Simulation summary

Compound, Symmetry, System, Functional, Cell volume per atom [Å³/atom], measured
MgCo2O4, Pmmn, -, r²SCAN+rVV10, 9.4, -
LuAu2In, Fm-3m, -, r²SCAN, 20.3, volume 19.84 Å³/atom (diffraction)
Rb2TeI6 (rubidium hexaiodotellurate), Fm-3m, -, TPSS, 47.6, -
CdHg2ZnTe4, Pmm2, -1.2% axial strain in the [001] direction, GGA-PBE, 34.7, -
HfZrTiN3, P3m1, +2% axial strain in the [0001] direction, PET-MAD-S 1.6 (machine-learned potential), 11.2, -
MoReSe4, P-6m2, -, PBE+D3(BJ), 19.4, -
CaPd2As2, I4/mmm, -3% (001) biaxial strain, PET-OMat-S (machine-learned potential), 19.0, -
MnVAs2Br2, Pm, -, GGA-PBEsol, 20.1, -
Pd2AuIn, Fm-3m, at 10 GPa, LAK, 16.8, -
wurtzite magnesium telluride, P63mc, -, r²SCAN, 33.8, volume 32.42 Å³/atom (diffraction)
ordered GeSe0.5Te0.5, R-3m, -, GGA-PBE, 25.1, -
AuBe, R-3m, -, GGA-PBEsol, 13.4, AuBe (P213): volume 12.71 Å³/atom (diffraction)